Sr2HfTaO6 [#123], periodic 1/1 multilayer by PBEsol => enthalpy of formation -3.22 eV/atom
Cd2SSe [P-4m2] by PBEsol => enthalpy of formation -0.59 eV/atom
LaZn2 [#191] by PBEsol => enthalpy of formation -0.32 eV/atom [experiment: LaZn2 (Imma): formation enthalpy = -101 kJ/mol, or -0.349 eV per atom (give or take 0.061, at 298 K, by solution calorimetry in tin)]
CoPdPtNi2 [#6], periodic 1/1 multilayer by PBEsol => enthalpy of formation 0.03 eV/atom